First-principles data

At the DFT-PBEsol level, NbV3Ni8 in Immm (remark: doubtful: it relaxed to a cell whose proportions differ from the given one's by over 8%) shows a formation energy of -0.2 eV per atom.

At the DFT-PBEsol level, PbSi7C8 in P-4m2, #115 shows a bulk modulus of 203 GPa.

At the DFT (LDA) level, Na2Be2SbAs in P-6m2, #187 (1/1 superlattice) shows a volume of 20 Å³ per atom.

At the DFT (LDA) level, In2Bi in P63/mmc, #194 (remark: doubtful: it includes the strain energy of another functional's geometry) shows a formation energy of 0.0 eV per atom.

According to SevenNet-0+D3(BJ) (machine-learned potential), ThCdNAs in R-3m, #166 has a lowest optical phonon at the zone centre (negative if imaginary) of 56.40 cm⁻¹.

According to DFT (LDA), cubic calcium stannate has a calculated band gap of 2.0 eV. As measured, CaSnO3 (Pnma) has an optical gap of 4.44 eV (at an unstated temperature).

At the DFT-HSE06 level, Zr2S3Te in P3m1, #156 (remark: doubtful: it includes the strain energy of another functional's geometry) shows a formation energy of -1.6 eV per atom.

According to MACE-MPA-0 (machine-learned potential), Y2Sc2SeS3 in Pm has a transverse speed of sound in a polycrystal of 3.391 km/s and an elastic Debye temperature of 407.9 K.

At the vdW-DF-cx level, Rb2HfCl2I4 in C2/m, #12 (uniaxially strained by +1% along [100]) shows a volume of 37 Å³ per atom.

According to DFT (LDA), Sr2CuZnO4 in P4/mmm, #123 (under biaxial strain of +1% in the (001) plane) has a density of states within about 0.2 eV of the Fermi level of 0.090 states/eV per atom.

According to DFT (LDA), Li2BaSbP in I4mm, #107 has a formation energy of -0.9 eV per atom.

At the DFT-r2SCAN level, Ca2Ni4B4ON in Cmmm, #65 shows a density of states within about 0.4 eV of the Fermi level of 0.363 states/eV per atom.

At the PET-MAD-S 1.6 (machine-learned potential) level, calcium metavanadate (CaV2O6) in C2/m, #12 (under biaxial strain of -3% in the (001) plane) shows a volume of 14 Å³ per atom.

According to DFT-r2SCAN, SiSe2O6 in P21/c, #14 (remark: doubtful) has an electron effective mass of 1.60 electron masses.

According to DFT-r2SCAN, IrAl in Pm, #6 has a density of 12.79 g/cm³, a mean distance to the nearest neighbour of 2.516 Å, a lattice constant a of 6.590 Å, a lattice constant b of 2.857 Å, a lattice constant c of 6.826 Å and a β of the conventional cell of 117.7 °. Experiment gives IrAl (Pm-3m) a density of 13.709 g/cm³ (X-ray).

At the DFT-HSE06 level, InMnGaF6 in P312, #149 (under biaxial strain of -3% in the (0001) plane) (remark: doubtful: two programs disagree under PBEsol) shows a lattice constant c of 6.173 Å, a mean distance to the nearest neighbour of 2.021 Å, a shortest distance from F to its first shell of neighbours of 1.896 Å and a strain normal to the (0001) plane of 3.437 %.

According to TM, MgLa3N in Pm-3m, #221 has a density of states within about 0.2 eV of the Fermi level of 0.911 states/eV per atom.

At the PET-OMat-S (machine-learned potential) level, wurtzite cadmium sulfide in P63mc, #186 (uniaxially strained by -1% along [0001]) shows an energy relative to the unstrained cell of 0.523 meV/atom and a uniaxial stress, positive in tension of -0.623 GPa.

At the DFT-r2SCAN level, FeCuS in P4/nmm, #129 shows a calculated band gap of 0.0 eV.

According to LDA+U, Al3VO4Cl4 in Fmm2, #42 has a calculated band gap of 2.0 eV.

According to rVV10, HfMoTi2S8 in P3m1, #156 has a volume of 20 Å³ per atom.

According to PET-OMAD-S (machine-learned potential), Pb2Sn2Te2SSe in Cm, #8 has a volume of 29 Å³ per atom.

According to HSEsol+SOC, Ir3Ru in Imm2, #44 has a density of states within about 0.4 eV of the Fermi level of 0.825 states/eV per atom and an energy of mixing from Ru and Ir in the P63/mmc structure of -59.13 meV/atom.

According to DFT-r2SCAN, Sc6NiPd2Zn3 in Cmmm has a longitudinal speed of sound in a polycrystal of 5.276 km/s, a transverse speed of sound in a polycrystal of 2.841 km/s and an elastic Debye temperature of 361.6 K.

At the DFT-HSE06 level, ZrIr2Pd in P4/mmm, #123 (fixed ZrIr2Ni cell) shows a calculated band gap of 0.0 eV.

At the PBEsol+DMFT level, BaNi2Ge2O7 in I4/mmm, #139 (remark: not the ground state) shows a calculated band gap of 1.6 eV.

According to DFT-r2SCAN, Ti2In in Cmcm, #63 (under biaxial strain of -1.5% in the (001) plane) has a density of states within about 0.2 eV of the Fermi level of 0.811 states/eV per atom, an energy relative to the unstrained cell of 6.826 meV/atom and a mean in-plane stress, positive in tension of -4.156 GPa.

According to PBEsol+D3, InGa3PBi3 in Amm2 has a density of states within about 0.2 eV of the Fermi level of 0.217 states/eV per atom.

At the DFT-PBEsol level, chalcopyrite ZnSnP2 in I-42d (+3% uniaxial strain along [110]) (remark: without LO-TO splitting) shows a highest zone-center phonon of 344 cm⁻¹.

At the DFT-r2SCAN level, Mg2NiAu in Fm-3m (remark: without LO-TO splitting) shows a highest zone-center phonon of 298 cm⁻¹.

At the DFT (LDA) level, Ga2In2As2PSb in P2, #3 (remark: without LO-TO splitting) shows a highest zone-center phonon of 315 cm⁻¹.

According to DFT-r2SCAN, Cs4CuAg3Po4 in I-42m, #121 has a highest zone-centre vibration of the computed cell of 94.75 cm⁻¹.